{"compound": "brookite (titanium dioxide)", "system": "(010) surface, film thickness 4.6 Å", "method": "DFT (PBE)", "electron affinity [eV]": 4.72, "experiment": "TiO2 (phase not stated): electron affinity 4.1 eV (from conduction band minimum versus vacuum)"}
{"compound": "CdHg2Te3(010) surface", "space_group": "Imm2, #44", "system": "film thickness 20.7 Å", "method": "DFT (PBE)", "electron affinity [eV]": 4.60}
{"compound": "alpha-cristobalite gallium phosphate(110) surface", "system": "film thickness 9.7 Å", "method": "HSE06@PBE", "electron affinity [eV]": 3.44}
{"compound": "CdHgSSe(11-20) surface", "space_group": "R3m, #160", "system": "film thickness 6.4 Å", "method": "PBE+D3", "electron affinity [eV]": 4.27}
{"compound": "Ge4SSe3", "system": "neutral selenium vacancy (site 2 of 3) in a sheet, 32-site supercell", "method": "r2SCAN meta-GGA", "electron affinity [eV]": 3.62}
{"compound": "Sn2SeS3", "space_group": "P-3m1", "system": "sheet, 1 layer", "method": "r2SCAN+rVV10", "electron affinity [eV]": 5.27}
{"compound": "tungsten disulfide", "system": "neutral sulfur vacancy in a sheet, 36-site supercell", "method": "DFT-LDA", "electron affinity [eV]": 4.67}
{"compound": "Re3Te2Se2Br", "space_group": "P-1", "system": "sheet, 1 layer", "method": "HSE06@PBE", "electron affinity [eV]": 4.79}
{"compound": "cubic cadmium sulfide(110) surface", "space_group": "F-43m, #216", "system": "film thickness 4.2 Å", "method": "vdW-DF-cx", "electron affinity [eV]": 4.05, "experiment": "CdS (P63mc): electron affinity 4.8 eV (single crystal, photoemission)"}
{"compound": "tantalum pentoxide(010) surface", "space_group": "Cmmm, #65", "system": "film thickness 13.1 Å", "method": "DFT (PBE)", "electron affinity [eV]": 4.61, "experiment": "Ta2O5 (phase not stated): electron affinity 3.3 eV"}
{"compound": "MoPBr", "system": "sheet", "method": "r2SCAN meta-GGA", "remark": "doubtful", "electron affinity [eV]": 3.22}
{"compound": "SnSi5(11-20) surface", "space_group": "P3m1, #156", "system": "H-terminated 7.9 Å slab", "method": "DFT (PBEsol)", "electron affinity [eV]": 3.58}